Experiment gives MgTi2O5 (Cmcm) a volume of 11.37 Å³/atom (diffraction). According to DFT-PBEsol, MgTi₂O₅ (Cmcm) has a volume of 13.1 Å³ per atom.
In the lab, unstrained HgO (Imm2) shows a volume of 16.13 Å³/atom (diffraction). At the BLYP+D3 level, cinnabar-type HgO (+4.5% (11-20) biaxial strain) shows a volume of 17.3 Å³ per atom.
At the DFT-PBEsol level, B₄PAsSb₂ (R3m) (+0.5% uniaxial strain parallel to [11-20]) shows a volume of 15.2 Å³ per atom.
At the DFT-PBEsol level, KNaBa₂Br₆ (R3) (+0.75% (0001) biaxial strain) shows a volume of 38.5 Å³ per atom.